Computed values

orthorhombic AlCuNiMo (Pmmm), biaxially strained by -0.5% in the (001) plane by GGA-PBEsol → longest Cu bond length in the first coordination shell 2.652 Å, lattice strain Δd/d0 of the (001) planes 0.626 %
orthorhombic Sr8K2Si3S5 (Fmm2), at p = 0.5 GPa by GGA-PBE → calculated band gap Eg 0.00 eV
orthorhombic GaCuSe2 (Pmn21), (100) biaxial strain, ε∥ = +2%, ε⊥ = 0 by PET-MAD-S 1.6 (machine-learned potential) → strain energy per atom 7.576 meV per atom, average in-plane normal stress (+ tensile, − compressive) 2.634 GPa
trigonal Ga3LiNa2S3Se3 (P31m), P31m ordering, 33% unlike pairs by GGA-PBE → crystal density 4.122 g/cm³, mean nearest-neighbour distance 2.621 Å, cell parameter a 6.433 Å, lattice constant c 13.38 Å
SnBe4SSe4 (Imm2) by PET-MAD-S 1.6 (machine-learned potential) → volume 19.5 A^3/atom
monoclinic CoFe7 (C2/m), ε = +3% along [001], all other strain components zero by GGA-PBE → mean nearest-neighbour distance 2.462 Å, minimum first-shell coordination distance d_min of Co 2.462 Å, longest Co bond length in the first coordination shell 2.536 Å
rhombohedral Ru7Mn2Mo4 (R-3m) by GGA-PBE → volume 15.1 A^3/atom
NiBrI, sheet, on the lattice of NiClI by GGA-PBE → magnetic moment 0.66 μ_B/atom
monoclinic Al2YSc3N6 (Cm) by r²SCAN → harmonic mean of the directional hole effective masses 0.940 mₑ
cubic TiMgO3 (Pm-3m), at p = 8 GPa by GGA-PBEsol → volume 10.6 A^3/atom; vs experimental value: TiMgO3 (R-3) at ambient pressure: volume 10.25 Å³/atom (diffraction)
cubic AlAg2Li (Fm-3m) by r²SCAN → density of electronic states g(E) within roughly 0.4 eV on either side of the Fermi level 0.236 states/eV per atom
cubic Ca2OsAgO6 (Fm-3m) by rVV10 → volume 13.9 A^3/atom